V2Cr3 [#139], biaxial ε∥ = -1%, (001) plane by r²SCAN-L => N(E) within ~0.2 eV of EF 0.671 states/eV per atom, strain energy per atom 3.915 meV per atom, average in-plane normal stress (+ tensile, − compressive) -5.040 GPa
Cr3Zn3O8 [#166], keeping the Mo3Zn3O8 lattice by DFT (PBEsol) => N(E) within ~0.4 eV of EF 0.419 states/eV per atom, spin polarization near the Fermi level 98.54 %, max. atomic spin moment ms 2.464 μB
C10H12N2O8S2 [#2], biaxial ε∥ = -1%, (001) plane by rVV10 => mean atomic volume 10.2 Å^3/atom [experimental value: unstrained C10H12N2O8S2 (P-1): volume = 10.53 Å³/atom (diffraction)]
PbGaBO4 [Pnma] by r2SCAN meta-GGA => CBM effective mass 0.75 m_0
Rb2PbSe2O8 [#166] by SevenNet-l3i5 (machine-learned potential) (remark: without LO-TO splitting) => highest phonon wavenumber at q = 0 (without LO–TO splitting) 853 cm⁻¹
ordered ZnTe0.5Se0.5 [#115] by DFT (PBEsol) => formation energy per atom -0.51 eV atom⁻¹
HgGaBr4 [#2], biaxial ε∥ = +4.5%, (001) plane by rev-vdW-DF2 => strain energy per atom 6.150 meV per atom, average in-plane normal stress (+ tensile, − compressive) 0.654 GPa
Y3FeIn5 [#189] by DFT (PBEsol) (remark: not the ground state) => N(E) within ~0.2 eV of EF 0.838 states/eV per atom, spin polarization near the Fermi level -59.82 %, max. atomic spin moment ms 1.766 μB, MAE density (easy axis if positive) 0.763 MJ/m³
Al3Mo2Cu [P4/mmm], +2% biaxial strain in the (001) plane by DFT-LDA => calculated electronic band gap 0.00 eV
Na2TlCl5 [#107] by r2SCAN meta-GGA => formation energy per atom -1.38 eV atom⁻¹
TiMoAlC [P-3m1] by DFT (PBEsol) => formation energy per atom -0.51 eV atom⁻¹
NpSO5, sheet by DFT (PBEsol) => mean 2D Young's modulus 41.55 N/m, max. atomic spin moment ms 0.766 μB
C6H12N2O8 [#2], at p = 2 GPa by HISS => calculated Eg (direct) 6.578 eV
ZrWV2C4 [#12] by BEEF-vdW => mean atomic volume 10.4 Å^3/atom
Cu7Sn3 [C2/m] by r2SCAN meta-GGA => smallest first-neighbour distance of tin 2.642 Å, longest center-to-vertex distance in the Sn coordination polyhedron 3.079 Å
CrMnAs [#129] by vdW-DF2 (remark: doubtful: it includes the strain energy of another functional's geometry) => formation energy per atom 0.20 eV atom⁻¹
Ra2LaOsO6 [Fm-3m], +3% biaxial strain in the (001) plane by r²SCAN+rVV10 => strong optical absorption onset E_onset at 10 μm⁻¹ 3.125 eV, 589 nm reflectivity 17.30 %, 589 nm refractive index 2.424, optical extinction coefficient at a wavelength of 589 nm 0.002, 193 nm refractive index 2.634, optical extinction coefficient at a wavelength of 193 nm 1.266
Cu5PdNi2 [#139] by r2SCAN meta-GGA => mean atomic volume 11.6 Å^3/atom
Ni3PdAu4Bi8 [P-3m1] by DFT (PBEsol) => N(E) within ~0.4 eV of EF 0.479 states/eV per atom
NiAlCl6 [#12], biaxial ε∥ = +3%, (100) plane by r²SCAN+rVV10 => longest center-to-vertex distance in the Ni coordination polyhedron 2.374 Å, (100) out-of-plane strain -1.265 %
ordered In0.25Al0.75P [#38], biaxial ε∥ = +1%, (100) plane by GLLB-SC => calculated Eg (direct) 2.467 eV
C2N2S2Se [#62], at p = 1.5 GPa by r²SCAN+D4 => CBM effective mass 0.73 m_0
C4H7BrINS2 [#9] by HSE06 hybrid DFT => calculated electronic band gap 3.60 eV
ordered Ir2Te1.25S1.75 [#1] by HSE06 hybrid DFT => strong optical absorption onset E_onset at 10 μm⁻¹ 1.367 eV, 589 nm reflectivity 47.10 %, 589 nm refractive index 4.855, optical extinction coefficient at a wavelength of 589 nm 1.558, 193 nm refractive index 2.033, optical extinction coefficient at a wavelength of 193 nm 2.200